At the BEEF-vdW level, SnGe₇ [I4̄2m] shows a cell volume per atom of 25.8 Å^3/atom.

According to MACE-MPA-0 (machine-learned potential), SnGe₃Pb₆ [I4̄m2] has a cell volume per atom of 35.6 Å^3/atom.

At the DFT-PBEsol level, ZnCdSe₂ [R3m] ((0001) biaxial strain, ε = -1%) shows a cell volume per atom of 24.9 Å^3/atom.

At the DFT-r2SCAN level, AgKO₂ [Pmmm] shows a cell volume per atom of 15.7 Å^3/atom.

At the optB86b-vdW level, MoZrS₄ [Cm] shows a cell volume per atom of 19.5 Å^3/atom.

According to AM05+SOC, CuAuZr [P6̄m2] has a cell volume per atom of 16.4 Å^3/atom.

At the AM05 level, Zn₂CuPd [Fm3̄m] shows a cell volume per atom of 13.0 Å^3/atom.

Experiment gives BiO2 (C2/c) a volume of 13.98 Å³/atom (diffraction). At the PET-OMat-S (machine-learned potential) level, BiO₂ [C2/c] shows a cell volume per atom of 14.9 Å^3/atom.

As measured, Sn (I41/amd) has a volume of 27.05 Å³/atom (diffraction). At the DFT (LDA) level, Sn [Fmmm] shows a cell volume per atom of 26.4 Å^3/atom.

At the DFT-HSE06 level, Zr₂CO [R3̄m] ([0001] axis strained uniaxially by -1%) shows a cell volume per atom of 12.4 Å^3/atom.

According to HSE06+D3(BJ), Zr₂PSe₂ [C2/m] has a cell volume per atom of 20.9 Å^3/atom.

Measurements on unstrained SnTe (Fm-3m) find a volume of 31.45 Å³/atom (diffraction). At the rVV10 level, SnTe [R-3m] (-0.75% biaxial strain in the (0001) plane) shows a cell volume per atom of 34.9 Å^3/atom.

At the DFT-PBEsol level, Cr₃TiW₂ [Amm2] shows a cell volume per atom of 13.3 Å^3/atom.

According to HISS, Ga₂Li₂ScCa [P3̄m1] has a cell volume per atom of 20.9 Å^3/atom.

At the SevenNet-l3i5 (machine-learned potential) level, InNiAs [P4/nmm] shows a cell volume per atom of 18.2 Å^3/atom.

At the DFT-PBEsol level, B2PAs [P-4m2] shows a cell volume per atom of 12.5 Å^3/atom.

At the DFT-PBEsol level, Rb₃AsSe₄ [I4̄3m] shows a cell volume per atom of 34.1 Å^3/atom.

According to DFT-PBEsol, Mg4Cu3AgSb4 [P-43m] has a cell volume per atom of 20.3 Å^3/atom.

According to DFT-r2SCAN, Ga₂Zn₂O₅ [R3m] ((101̄0) biaxial strain, ε = +3%) has a cell volume per atom of 11.2 Å^3/atom.

At the r2SCAN+rVV10+SOC level, InBiNa₂Se₄ [P2/m] shows a cell volume per atom of 25.1 Å^3/atom.

According to r2SCAN+D4+SOC, ZnCu₂SiS₂Te₂ [C2] ((001) biaxial strain, ε = +1.5%) has a cell volume per atom of 21.9 Å^3/atom.

According to SG4, GaBaSi [P6̄m2] has a cell volume per atom of 25.7 Å^3/atom.

At the DFT-r2SCAN level, In₃NAs₂ [P3m1] ((101̄0) biaxial strain, ε = -1%) shows a cell volume per atom of 23.6 Å^3/atom.

At the DFT-r2SCAN level, Ge₇C [Amm2] ((001) biaxial strain, ε = +0.8%) shows a cell volume per atom of 20.2 Å^3/atom.